Simulation summary

We ran HSEsol on an isolated sheet of Bi1 Sb1 Se1 Te2 (space group R3m) (1 layer thick) (remark: doubtful) and found that its ionization potential is 5.41 eV.

We ran WC on a sheet of CoIrCl6 and found that its ionization potential is 6.31 eV.

When the (11-20) surface of delafossite AgInO2 (space group R-3m) (6.6 Å film) is calculated with vdW-DF-cx, the ionization potential is 5.22 eV.

When the ordered Mg0.5Zn0.5O (11-20) surface (space group R3m) (4.9 Å thin film) is calculated with GGA-PBE, the ionization potential is 5.48 eV.

We ran PBEsol+D3 on the (010) surface of Si2N2O (space group Cmc21) (5.5 Å film) and found that its ionization potential is 6.42 eV.

We ran LDA on an isolated sheet of Br1 Mo1 Te4 (space group P-1) (1 layer thick) and found that its ionization potential is 5.22 eV.

We ran GGA-PBEsol on the ordered In0.5Al0.5Sb (11-20) surface (space group P3m1) (9.1 Å thin film) and found that its ionization potential is 4.93 eV.

We ran LDA on the (111) face of diamond (carbon) (H-passivated thin film, t = 10.3 Å) and found that its ionization potential is 3.82 eV.

We ran WC on the rutile titania (100) surface (6.9 Å thin film) and found that its ionization potential is 7.76 eV. When TiO2 (P42/mnm) is measured, the ionisation energy is 8.2 eV ((110) face).

When the α-quartz germanium oxide (0001) surface (space group P3221) (9.6 Å thin film) is calculated with r²SCAN, the ionization potential is 8.71 eV.

When an isolated sheet of Hf1 S1 Se1 (space group P3m1) (thickness of 4 layers) is calculated with rVV10, the ionization potential is 5.81 eV.

When the Cd1 Te3 Zn2 (100) surface (space group I-4m2) (8.8 Å thin film) is calculated with GGA-PBE, the ionization potential is 5.13 eV.

We ran revPBE on the ordered GaAs0.2Sb0.8 (100) surface (space group I-4m2) (8.7 Å thin film) and found that its ionization potential is 4.38 eV.

When an isolated sheet of α-titanium nitride bromide (thickness of 2 layers) is calculated with LDA, the ionization potential is 6.34 eV.

We ran HSE06@PBE on an isolated sheet of Bi1 Sb1 Te3 (space group C2/m) (thickness of 2 layers) and found that its ionization potential is 4.88 eV.

When the ordered ZnS0.5Se0.5 (11-20) surface (space group R3m) (3.9 Å thin film) is calculated with GGA-PBEsol, the ionization potential is 5.93 eV.

We ran PBE+D3(BJ) on the zinc blende tin monocarbide (110) surface (space group F-43m) (H-passivated thin film, t = 7.1 Å) and found that its ionization potential is 4.58 eV.

When the (010) face of BiSeI (bismuth selenide iodide) (space group Pnma) (4.2 Å thin film) is calculated with HSE, the ionization potential is 6.58 eV. Measurements on BiSeI (Pnma) find an ionisation energy of 6.3 eV (approximate, BiOI contamination on sample surface).

When the (11-20) face of greenockite (cadmium(II) sulfide) (6.2 Å thin film) is calculated with r²SCAN, the ionization potential is 6.31 eV. When CdS (P63mc) is measured, the ionisation energy is 7.26 eV (photoemission).

When the F1 H3 Na4 (110) surface (space group P4/mmm) (7.2 Å thin film) is calculated with HSE06@PBE, the ionization potential is 5.06 eV.

When the orthorhombic indium(II) sulfide (001) surface (7.9 Å thin film) is calculated with LDA, the ionization potential is 5.75 eV.

When the (010) face of Ag2O3 (disilver trioxide) (space group Fdd2) (6.5 Å thin film) is calculated with GGA-PBE, the ionization potential is 6.63 eV.

We ran HSE06@PBE on the Ge3 S1 Se1 Te1 (010) surface (space group Cm) (7.9 Å thin film) and found that its ionization potential is 5.08 eV.

We ran GGA-PBE on the NaCl-type magnesium selenide (110) surface (5.8 Å thin film) and found that its ionization potential is 4.55 eV.

When the (001) surface of karrooite (MgTi2O5) (space group Cmcm) (15.2 Å film) is calculated with RPBE, the ionization potential is 5.70 eV.

When an isolated sheet of ordered AlTe0.5Se0.5 is calculated with LAK (remark: doubtful), the ionization potential is 5.51 eV.

We ran HSE on the Al1 As1 Ga2 Sb2 (100) surface (space group Imm2) (8.5 Å thin film) and found that its ionization potential is 5.08 eV.

We ran HSE06@PBE on the (10-10) face of GaN (gallium(III) nitride) (11.0 Å thin film) and found that its ionization potential is 6.53 eV. Measurements on GaN (P63mc) find an ionisation energy of 7.5 eV (p-type; sum of electron affinity and band gap).

We ran PBE0@PBE on the β-LiAsSe2 (010) surface (13.5 Å thin film) and found that its ionization potential is 5.81 eV.

When the 3C-carborundum (110) surface (H-passivated thin film, t = 9.2 Å) is calculated with HSE06@PBE, the ionization potential is 5.72 eV.

We ran GGA-PBEsol on the (110) face of InP (indium(III) phosphide) (16.9 Å thin film) and found that its ionization potential is 5.18 eV. Experiment gives it an ionisation energy of 5.69 eV ((110) face, photoelectric threshold).

We ran GGA-PBEsol on the As2 Ga3 Sb1 (100) surface (space group Imm2) (4.1 Å thin film) and found that its ionization potential is 5.11 eV.